## rocksalt CsI
LDA results
remark: without LO-TO splitting
highest phonon wavenumber at q = 0 (without LO–TO splitting): 72 cm⁻¹
measured: CsI (Pm-3m): highest zone-centre phonon = 63.7 cm⁻¹ (give or take 1.7)

## TaNb3As2N2 (Cm)
MACE-MPA-0 (machine-learned potential) results
remark: doubtful: it relaxed to a cell whose proportions differ from the given one's by over 8%; without LO-TO splitting
highest phonon wavenumber at q = 0 (without LO–TO splitting): 405 cm⁻¹

## NbSiC₂ (No. 156)
PET-OMat-S (machine-learned potential) results
remark: without LO-TO splitting
highest phonon wavenumber at q = 0 (without LO–TO splitting): 759 cm⁻¹

## NiSc (No. 221), biaxial ε_∥ = -3%, (001) plane
r2SCAN results
remark: without LO-TO splitting
highest phonon wavenumber at q = 0 (without LO–TO splitting): 213 cm⁻¹